In2CaSr2As4(010) slab (space group C2/m), t_film = 8.5 Å
functional: HISS
remark: doubtful: it includes the strain energy of another functional's geometry
surface energy: 0.82 J m-2

8H-ZnS (space group P63mc), I substituting for S (site 1 of 4), 1 in 32
functional: PBEsol
remark: doubtful: the moment doesn't fit the electron count, so bands are partly filled on this k-mesh
net magnetic moment of the simulation cell (spin only): 0.557 Bohr magnetons
largest atomic spin magnetic moment: 0.028 Bohr magnetons

BaSi2 (space group P4332), Er substituting for Ba, 1 in 8
functional: PBEsol
largest atomic spin magnetic moment: 2.377 Bohr magnetons

IrNi2V3 (space group C2/m)
functional: r2SCAN
average DOS within approximately ±0.4 eV of the Fermi level: 0.829 states/eV per atom
mixing energy relative to VIr and VNi in the P4/mmm structure: -34.78 meV/atom

GaNiPdTi(110) slab (space group F-43m), t_film = 8.5 Å
functional: r2SCAN
average DOS within approximately ±0.2 eV of the Fermi level: 0.675 states/eV per atom

HfNbWC3 (space group P3m1), (11-20) surface, 7.9 Å film
functional: PBEsol
work function Φ: 3.91 eV

NiCu2Ti5 (space group I4/mmm)
functional: r2SCAN
remark: doubtful: the cell and its end members may not have kept one structure
mixing energy relative to Ti5Ni3 and Ti5Cu3 in the Im-3m structure: 4.510 meV/atom

BaW4O12 (space group Im-3m), Mo substituting for W, 1 in 8
functional: rev-vdW-DF2
average DOS within approximately ±0.4 eV of the Fermi level: 0.172 states/eV per atom

Rh2AgSc3Ge3 (space group Amm2)
functional: r2SCAN+SOC
cell volume per atom: 17.0 Å3/atom

TaZr2Ge2 (space group P4/mbm)
functional: PET-OMAD-S (machine-learned potential)
cell volume per atom: 17.9 Å3/atom

Al2CuY (space group C2/m), neutral O at an interstitial site, 36-atom simulation cell, with respect to the elemental phases
functional: r2SCAN+rVV10
defect formation enthalpy ΔH_f: -3.86 eV

CaLaAgTe3 (space group P21/m)
functional: TASK
reciprocal of the direction-averaged inverse hole effective mass: 0.467 m_0

Ni2PtFe(100) slab (space group I4/mmm), t_film = 3.6 Å
functional: PBEsol
work function Φ: 5.01 eV

AlSr2BaO4F (space group I4/mcm), In-on-Sr substitution, 1 of 8 replaced
functional: optB88-vdW
remark: doubtful: it includes the strain energy of another functional's geometry
substitutional energy: 5.19 eV

Ra2AsI (space group R-3m), (11-20) surface, 7.4 Å film
functional: r2SCAN
ionization potential: 2.87 eV

TiHfSe3Te (space group P21/m), vanadium-on-Ti substitution, 1 of 4 replaced
functional: rVV10
substitutional energy: 1.60 eV

CdZnK6H10 (space group I-42m)
functional: WC
computed band gap: 3.48 eV

WTaS2Se2, Sb-on-Se substitution (next to 1 Ta and 2 W) in a sheet, 1 of 12 replaced
functional: r2SCAN+SOC
remark: doubtful: it includes the strain energy of another functional's geometry
substitutional energy: 2.03 eV

InHf4C2Sb(11-20) slab (space group P-6m2), t_film = 8.3 Å
functional: LDA
remark: doubtful
average DOS within approximately ±0.2 eV of the Fermi level: 0.533 states/eV per atom

In2Sr2O5, slab model of the (100) surface, film thickness ~14 Å, plane indexed on the ordered lattice
functional: PBEsol
computed minimum direct energy gap: 1.785 eV

Pt5PdNi6 (space group Immm)
functional: PBEsol
average DOS within approximately ±0.4 eV of the Fermi level: 1.508 states/eV per atom
spin polarisation near the Fermi level: -35.90 %
largest atomic spin magnetic moment: 0.729 Bohr magnetons

Zn2AgCu3Ge2Se8 (space group C2)
functional: optPBE-vdW
remark: doubtful: it includes the strain energy of another functional's geometry
mixing energy relative to Ag2ZnGeSe4 and Cu2ZnGeSe4 in the I-42m structure: 5.884 meV/atom

ScRhAs (space group P-62m), (10-10) surface, 11.4 Å film
functional: r2SCAN
surface energy: 1.65 J m-2

full-Heusler PbPd2Sc, neutral Sc-on-Pd antisite defect, cell size N_atoms = 32
functional: r2SCAN
average outward breathing displacement of the defect's nearest neighbours: 0.118 angstrom
largest displacement of a host atom: 0.168 angstrom

MgCa2O3(001) slab (space group Immm), t_film = 9.8 Å
functional: MACE-MPA-0 (machine-learned potential)
surface energy: 1.37 J m-2

NiFeCaAs2(100) slab (space group I-4m2), t_film = 4.0 Å
functional: r2SCAN
remark: not the ground state
magnetic moment: 0.44 Bohr magnetons per atom

Pd2Sc3Mg, slab model of the (110) surface, ca. 12 Å thick, outermost magnesium exchanged for cadmium
functional: r2SCAN
work function Φ: 3.60 eV

WIr (space group P4/mmm), (110) surface, 9.7 Å film
functional: LDA
work function Φ: 5.08 eV

Y4SnC2Bi (space group P-6m2)
functional: LDA
computed band gap: 0.00 eV

wurtz-stannite CdAg2SiS4, Bi-on-Cd substitution, 1 of 4 replaced
functional: vdW-DF2
remark: doubtful
computed widest band gap in the vicinity of the Fermi level: 0.812 eV
experiment: undoped CdAg2SiS4 (Pmn21): band gap 2.56 eV (powder, diffuse reflectance)

Hf2TiC2 (space group C2/m), (010) surface, 9.2 Å film
functional: PET-OMat-S (machine-learned potential)
surface energy: 1.65 J m-2

Ni2ZrSi2 (space group I4/mmm)
functional: r2SCAN+rVV10
average DOS within approximately ±0.4 eV of the Fermi level: 0.576 states/eV per atom